Computed values

Q: What does PET-OMAD-S (machine-learned potential) give for rock-salt CaO in Fm-3m, No. 225 (at 12 gigapascals)?
A: The shear modulus (VRH average) is 88.18 GPa, the E_Hill is 223.1 GPa, the stiffness matrix element C11 is 330.1 GPa, the stiffness matrix element C12 is 72.61 GPa, the stiffness matrix element C44 is 68.15 GPa and the Poisson's ratio (Voigt–Reuss–Hill average) is 0.265.
Measurements on CaO (Fm-3m) at ambient pressure find a Young's modulus of 181 GPa (polycrystal, 273 K), a C12 of 60 GPa and a C44 of 80.6 GPa (298 K, quoted from Dragoo and Spain). Measurements on CaO (NaCl type, Fm-3m) at ambient pressure find a C11 of 223 GPa (single crystal, 298 K). Measurements on CaO (cubic, Fm-3m) at ambient pressure find a shear modulus of 81.2 GPa. Measurements on CaO (lime, Fm-3m) at ambient pressure find a Poisson's ratio of 0.21.

Q: What does LDA give for rock-salt LiH?
A: The shear modulus (VRH average) is 49.04 GPa, the E_Hill is 104.9 GPa, the stiffness matrix element C11 is 101.4 GPa, the stiffness matrix element C12 is 10.23 GPa and the stiffness matrix element C44 is 51.49 GPa.
In the lab, it shows a shear modulus of 35.6 GPa (powder, ultrasonic pulse-echo), a Young's modulus of 76 GPa (polycrystal, 298 K, 7Li isotope, ultrasound), a C11 of 63.6 GPa (single crystal, ultrasonic sound velocity), a C12 of 14.85 GPa (single crystal, 298 K, natural Li isotopes, adiabatic) and a C44 of 45.9 GPa (single crystal, 298 K, 7Li isotope, adiabatic).

Task: estimate the PET-OMAD-S (machine-learned potential) result for In₂PAs in P-4m2, No. 115.
Answer: shear modulus (VRH average) 28.07 GPa, E_Hill 72.68 GPa, stiffness matrix element C11 103.4 GPa, stiffness matrix element C12 26.90 GPa, stiffness matrix element C13 46.71 GPa and stiffness matrix element C33 83.54 GPa

Task: estimate the SevenNet-l3i5 (machine-learned potential) result for Ba2InVO6 in Fm-3m.
Answer: shear modulus (VRH average) 68.89 GPa, E_Hill 177.0 GPa, stiffness matrix element C11 218.2 GPa, stiffness matrix element C12 96.57 GPa, stiffness matrix element C44 74.86 GPa and Poisson's ratio (Voigt–Reuss–Hill average) 0.285